compound, space group, case, functional, remark, result, experiment
CuPdScGe₂, "I4̄m2, tetragonal", "(001) in-plane biaxial strain of -3.6%, no out-of-plane cell relaxation", PBEsol, -, minimum optical phonon frequency ω_min at the Γ point (imaginary modes negative) 113.4 1/cm, -
r-boron nitride, "R3m, rhombohedral", -1.5% strain applied along the [112̄0] axis, GFN1-xTB (tight binding), -, computed energy gap 4.05 eV, "unstrained BN (3-layer polytype, R3m): optical gap = 5.95 eV (8 K, micro-photoluminescence)"
Zr₂Ta₃Sc, "P6̄2m, hexagonal", -, SevenNet-l3i5 (machine-learned potential), -, bulk modulus 137 GPa, -
PbCd₄STe₄, "R3m, rhombohedral", at the lattice parameters of Cd₄HgSTe₄, ωB97X, "doubtful: the k-mesh, or the interpolation on it, may be too coarse", computed smallest direct gap 7.108 eV, -
In₂ScYN₄, "P4mm, tetragonal", -, SevenNet-l3i5+D3(BJ) (machine-learned potential), without LO-TO splitting, highest optical phonon frequency at Γ 595 1/cm, -
BeSrSi₂As₄, "I4̄, tetragonal", -, r2SCAN, -, ΔEf -0.24 eV atom⁻¹, -
SrLi₄As₂, "R3̄m, rhombohedral", -, PBEsol, without LO-TO splitting, highest optical phonon frequency at Γ 427 1/cm, -
Zn₂AuRhPt₂, "I4/mmm, tetragonal", -, SOGGA, -, V/N 14.2 A^3/atom, -
Al₆CuCa, "P4/mmm, tetragonal", -, LAK, -, V/N 18.8 A^3/atom, -
Zr₆CN₅, "P3̄1m, trigonal", -, PET-MAD-S 1.6 (machine-learned potential), -, bulk modulus 238 GPa, -
ScFrO₂, "I4̄2d, tetragonal", -, AM05, -, directional harmonic mean hole mass ⟨1/mh*⟩⁻¹ 1.645 mₑ, -
Cu3Au-type Ni₃Mn, -, -2% strain applied along the [001] axis, PET-OMat-S (machine-learned potential), -, ΔE vs. the undeformed cell 1.961 meV per atom; applied uniaxial stress (σ > 0 for tension) -2.691 GPa, -
V₂TiCN₂, "P3m1, trigonal", at the lattice parameters of TiW₂CN₂, r2SCAN, without LO-TO splitting, highest optical phonon frequency at Γ 596 1/cm, -
CaMn2P2, P-3m1, -0.75% uniaxial strain along [0001], HSE06, doubtful, minimum optical phonon frequency ω_min at the Γ point (imaginary modes negative) 125.3 1/cm, -
Cu₄RbS₃, "P4/mmm, tetragonal", -, r2SCAN, "doubtful: the average over energy may be far from the value at the Fermi level itself, and can even change the other way", DOS within ~0.2 eV of EF 0.521 states/eV per atom, -
ScBr₂I, "Cmcm, orthorhombic", -, OFR2, -, V/N 31.4 A^3/atom, -
wurtzite indium nitride, "P6₃mc, hexagonal", sheared by +4.5% between the [11̄00] and [0001] axes, r2SCAN, -, mean nearest-neighbour distance 2.160 Å; distance from indium to the closest atom in its first coordination shell 2.160 Å; longest center-to-vertex distance in the In coordination polyhedron 2.174 Å, -
half-Heusler TiPtGe, F-43m, +3% biaxial strain in the (110) plane, N12-SX, -, computed energy gap 1.42 eV, -
CoHf₂, "P3̄m1, trigonal", -, MS1, -, ΔEf -0.01 eV atom⁻¹, -
ZnScIrPt, F-43m, -, LDA, -, ΔEf -0.78 eV atom⁻¹, -
In₂Sr, "Imma, orthorhombic", -, PBEsol+SOC, -, DOS within ~0.4 eV of EF 0.417 states/eV per atom, -
Ta₂K₃AsO₉, "P3̄m1, trigonal", -, DSH+SOC, -, computed energy gap 5.32 eV, -
Al₃TaTi₂, "Cmmm, orthorhombic", -, optB88-vdW, without LO-TO splitting, highest optical phonon frequency at Γ 303 1/cm, -
AuInSb₂, "Pmm2, orthorhombic", at the lattice parameters of InGaSb₂, PBEsol, "doubtful: the cells may differ in a second way, such as a distortion that only some of them made, so their differences needn't come from the stated change", minimum optical phonon frequency ω_min at the Γ point (imaginary modes negative) 35.16 1/cm, -